Calculations on ZrGe (Cmcm) ((001)-plane biaxial strain: -3%) with r2SCAN meta-GGA (remark: without LO-TO splitting) yield an ω_max(Γ) of 266 cm⁻¹.
With optB88-vdW, we obtain for Sn₂CN₄ (Aea2) a calculated lowest direct band-gap energy E_dir of 1.752 eV.
With HSE06 hybrid DFT, we obtain for HgSb₂S₄ (C2/m) a mass per unit volume of 5.104 g/cm^3, a mean nearest-neighbor separation of 2.402 Å, a cell parameter a of 14.85 Å, a cell parameter along the b axis of 3.961 Å, a unit cell dimension c of 14.25 Å and a cell angle beta (conventional cell) of 117.3 deg.
Calculations on MnWO4 (P-1) (on the lattice of CuWO4) with HSE06 hybrid DFT yield a largest local magnetic moment (spin contribution) of 4.316 μB. When unstrained MnWO4 (P2/c) is measured, the ordered moment is 4.42 μB (for Mn).
With r2SCAN meta-GGA, we obtain for Cd₄Zn₃S₅Te₂ (R3m) a lowest zone-centre optic mode frequency (negative when imaginary) of 17.74 cm⁻¹.
With HISS, we obtain for CdMg₂S₂Se (R3m) (pressure: 2 GPa) a calculated bandgap energy of 3.11 eV.
Calculations on ordered ZnIn₀.₅Ga₁.₅O₄ (R3̄m) with r2SCAN+D3(BJ)-ATM (remark: without LO-TO splitting) yield an ω_max(Γ) of 680 cm⁻¹.
Calculations on InAl₅P₄As₂ (P3m1) (in the unit cell of InAl₅P₄Sb₂) with r2SCAN meta-GGA yield a calculated bandgap energy of 1.15 eV.
Calculations on AgCuF6 (P312) (+3.6% shear strain between [11-20] and [1-100]) with r2SCAN meta-GGA yield a largest local magnetic moment (spin contribution) of 1.058 μB, an energy relative to the unstrained structure of 1.376 meV/atom and a shear stress of 1.026 GPa.
With DFT (PBEsol), we obtain for Hf₂Ti₂Ru (R3̄m) a calculated bandgap energy of 0.00 eV.
Calculations on chalcopyrite CdSnAs₂ (I4̄2d) ((100)-plane biaxial strain: -1%) with DFT (PBEsol) yield an energy relative to the unstrained structure of 1.196 meV/atom and a mean in-plane normal stress in the tension-positive convention of -0.691 GPa.
With SevenNet-l3i5 (machine-learned potential), we obtain for NiAsS (Pmn2₁) an average volume per atom of 15.9 Å³/atom. In experiments on NiAsS (P213), the volume is 15.34 Å³/atom (diffraction).